First-principles data

Calculations on Ba2Si in Pnma, orthorhombic with DFT-PBE yield a formation energy of -0.31 eV/atom. When it is measured, the formation enthalpy is -107 kJ/mol (powder, Knudsen effusion vapour pressures). Calculations on zinc-blende CdTe in F-43m with DFT (LDA) yield a formation energy of -0.28 eV/atom. When it is measured, the formation enthalpy is -100.8 kJ/mol (cubic, 298 K). Calculations on Sc2In3AlN6 in Pmm2, orthorhombic with DFT-PBE (remark: doubtful: it includes the strain energy of another functional's geometry) yield a formation energy of -0.58 eV/atom. Calculations on NbReMo2Se8 in Imm2 with PET-OMAD-S (machine-learned potential) (remark: doubtful: it includes the strain energy of another functional's geometry) yield a formation energy of -0.69 eV/atom.